Calculated properties

SevenNet-0 (machine-learned potential) run on ScMo5 in C2/m, no. 12, +0.75% biaxial strain in the (001) plane finished: volume = 17.0 Å³/atom
PBEsol run on Rh2CuSn in I4/mmm, no. 139 finished: volume = 14.4 Å³/atom [experiment: Rh2CuSn (Fm-3m): volume = 14.51 Å³/atom (diffraction)]
PBEsol run on OsIr3 in Cmmm, no. 65 finished: volume = 14.0 Å³/atom
HISS run on FeRh4 in I4/m (remark: not the ground state; doubtful) finished: volume = 14.0 Å³/atom
MACE-MPA-0+D3(BJ) (machine-learned potential) run on Zn2HfO4 in C2/m, -0.5% biaxial strain in the (010) plane finished: volume = 12.7 Å³/atom
HSE06 run on HgTlInSnI4 in Cm, no. 8 finished: volume = 40.9 Å³/atom
PET-MAD-S 1.6 (machine-learned potential) run on Sc3ZrSb2 in P-4m2, no. 115 finished: volume = 23.4 Å³/atom
LDA run on WTa in Fd-3m, no. 227 finished: volume = 16.1 Å³/atom